Task: estimate the PBEsol+D3(BJ) result for Hg2PbS4Zn (space group R3m) (at the lattice parameters of CdHg2ZnS4).
Answer: calculated bandgap 0.9 eV

Task: estimate the r²SCAN result for CrTa5 (space group P-3m1).
Answer: cell volume per atom 17 A^3/atom

Q: What does MS0 give for CdCu2GeTe4 (space group I-42m)?
A: The cell volume per atom is 28 A^3/atom.

Q: What does r²SCAN+SOC give for CGeY2 (space group R-3m)?
A: The cell volume per atom is 21 A^3/atom.

Task: estimate the PET-OMat-S (machine-learned potential) result for WAu6Sn (space group P4/mmm).
Answer: E_f 0.3 eV per atom

Task: estimate the GGA-PBEsol result for Ag4RuTi3 (space group P4/mmm).
Answer: magnetic moment 0.1 μB/atom

Task: estimate the SOGGA11 result for GeSi7Ti2W2 (space group P4mm).
Answer: E_f -0.2 eV per atom

Q: What does GGA-PBEsol give for Co2Ge2La (space group I4/mmm)?
A: The ρ is 8.072 g/cm^3, the average nearest-neighbour interatomic distance is 2.493 angstrom, the a is 4.006 angstrom, the unit-cell parameter c is 10.30 angstrom and the average distance from the La site to its 16 nearest neighbors is 3.210 angstrom.
When it is measured, a = 4.11, c = 10.26 Å (powder X-ray diffraction).

Task: estimate the HSE12s result for PbSbO2Br (space group I4mm).
Answer: calculated bandgap 2.3 eV
In the lab, PbSbO2Br (alloy, I4/mmm) shows a band gap of 2.67 eV (UV/Vis diffuse reflectance).

Q: What does r²SCAN+rVV10 give for CuRhTi (space group I4mm)?
A: The electronic DOS in a window of about ±0.2 eV centered on the Fermi energy is 0.400 states/eV per atom and the mean Fermi velocity ⟨vF⟩ is 3.087 10⁵ m/s.

Task: estimate the HSE result for Nb2Co (space group I4/mcm) (-3% biaxial strain in the (110) plane).
Answer: electronic DOS in a window of about ±0.2 eV centered on the Fermi energy 0.584 states/eV per atom, elastic strain energy 19.23 meV per atom and mean in-plane stress σ∥ (positive = tensile) -7.417 GPa

Q: What does HSE give for GaIn2P2Sb (space group P3m1)?
A: The minimum optical phonon frequency ω_min at the Γ point (imaginary modes negative) is 40.08 cm⁻¹.

Q: What does GGA-PBEsol give for IKO6Pt (space group P312)?
A: The minimum optical phonon frequency ω_min at the Γ point (imaginary modes negative) is 102.4 cm⁻¹, the average high-frequency dielectric constant is 4.255, the n∞ (orientational average) is 2.063 and the Δn (ne − no) is -0.673.

Q: What does DFT-LDA give for CdMgS4Zn2 (space group Amm2)?
A: The E_f is -0.9 eV per atom.

Q: What does r²SCAN give for Pb2Ge3C (space group Cm)?
A: The minimum optical phonon frequency ω_min at the Γ point (imaginary modes negative) is 43.84 cm⁻¹.

Q: What does r²SCAN+D4 give for FInO (space group P2_1/c) (remark: doubtful)?
A: The average high-frequency dielectric constant is 3.492 and the n∞ (orientational average) is 1.869.

Task: estimate the GGA-PBEsol result for InN2Ti3 (space group P6_3/mmc).
Answer: elastic constant C33 309.9 GPa, elastic constant C44 119.4 GPa, ν (Hill average) 0.227, longitudinal wave speed cL in a polycrystal 7.304 km s⁻¹, polycrystalline shear wave velocity 4.340 km s⁻¹ and Debye temperature from elastic constants 617.9 K

Task: estimate the GGA-PBEsol result for Mg6S2SeTe3 (space group P1).
Answer: Debye temperature from elastic constants 226.3 K

Q: What does PBEsol+SOC give for Bi2CuO6Ru (space group R3) (pressurized to 2 GPa) (remark: not the ground state; doubtful: the run may have ended in a false, metastable or unconverged electronic or spin state)?
A: The magnetic moment is 0.0 μB/atom.

Q: What does r²SCAN give for AuCuRb2Se2 (space group C2/m)?
A: The me* is 0.37 m₀.

Task: estimate the HSE result for AlPt5 (space group P-62m).
Answer: cell volume per atom 15 A^3/atom

Q: What does GGA-PBEsol give for Al7Ir (space group Cmmm)?
A: The Debye temperature from elastic constants is 407.6 K.

Task: estimate the r²SCAN+D3(BJ) result for AlIn2PSb2 (space group P3m1) (remark: doubtful: it includes the strain energy of another functional's geometry).
Answer: E_f -0.3 eV per atom

Task: estimate the MACE-MPA-0+D3(BJ) (machine-learned potential) result for BaCaZnBi2 (space group Cmc21).
Answer: cell volume per atom 32 A^3/atom

Task: estimate the EAM (force field) result for AgCuPt (space group P4/nmm) (remark: doubtful: it relaxed to a cell whose proportions differ from the given one's by over 8%; without LO-TO splitting).
Answer: top zone-centre optical mode 251 cm⁻¹

Task: estimate the optB88-vdW result for LaAg5 (space group P6/mmm) (remark: without LO-TO splitting).
Answer: top zone-centre optical mode 216 cm⁻¹

Q: What does HSE give for ordered Rb1.5K0.5S (space group P-4m2)?
A: The calculated smallest valence-to-conduction band gap at the same k-point is 2.999 eV and the reciprocal of the direction-averaged inverse hole effective mass is 2.662 m₀.

Task: estimate the vdW-DF3-opt2 result for HfZn3 (space group P4/mmm).
Answer: electronic DOS in a window of about ±0.2 eV centered on the Fermi energy 0.428 states/eV per atom

Task: estimate the r²SCAN result for BGaTa2 (space group P6_3/mmc).
Answer: cell volume per atom 15 A^3/atom

Task: estimate the HSE result for LaTaO4 (space group I41/a) (+3.6% biaxial strain in the (001) plane).
Answer: strain perpendicular to the (001) plane -2.760 %

Task: estimate the HSE result for Cr2MnMo3V6 (space group Cmmm) (+1.2% uniaxial strain parallel to [010]).
Answer: cell volume per atom 13 A^3/atom

Task: estimate the r²SCAN result for BaGa2MgZn (space group I-4m2) (+1% uniaxial strain parallel to [110]).
Answer: mean transverse normal strain -0.251 %